First-principles data

r2SCAN meta-GGA gives N1 Nb2 O5 Y1 (space group P1, triclinic) an average volume per atom of 12.3 Å3/atom. r2SCAN meta-GGA gives Ta3 W13 (space group Pm-3m, cubic) an average volume per atom of 16.2 Å3/atom. r2SCAN+U predicts that Ba3 O5 V1 (space group I4/mcm, tetragonal) has an average volume per atom of 17.4 Å3/atom. r2SCAN meta-GGA predicts that H26 Ra6 Sr7 (space group C2/m, monoclinic) has an average volume per atom of 18.8 Å3/atom. r2SCAN+rVV10 gives As1 Te1 (space group Fm-3m, cubic) an average volume per atom of 25.4 Å3/atom. Measurements on KAu4Sn6 (Fddd) find a volume of 23.98 Å³/atom (293 K, diffraction). r2SCAN meta-GGA gives KAu4Sn6 (space group Fddd) an average volume per atom of 24.7 Å3/atom. When F6 Rb3 Y1 (I4/mmm) is measured, the volume is 20.16 Å³/atom (diffraction). r2SCAN meta-GGA predicts that F6 Rb3 Y1 (space group I4/mmm, tetragonal) has an average volume per atom of 23.5 Å3/atom. r2SCAN meta-GGA predicts that Al1 Ho1 (space group Cmcm, orthorhombic) has an average volume per atom of 24.0 Å3/atom. r2SCAN+U gives Fe1 O8 W2 Y1 (space group P-1, triclinic) an average volume per atom of 11.8 Å3/atom. r2SCAN meta-GGA gives LiSbTeO6 (space group R3) an average volume per atom of 11.0 Å3/atom. r2SCAN meta-GGA predicts that Tl2Pt2O7 pyrochlore has an average volume per atom of 12.0 Å3/atom. r2SCAN+D4 predicts that Ag3 Sb1 Te3 (space group Pnma, orthorhombic) has an average volume per atom of 29.5 Å3/atom.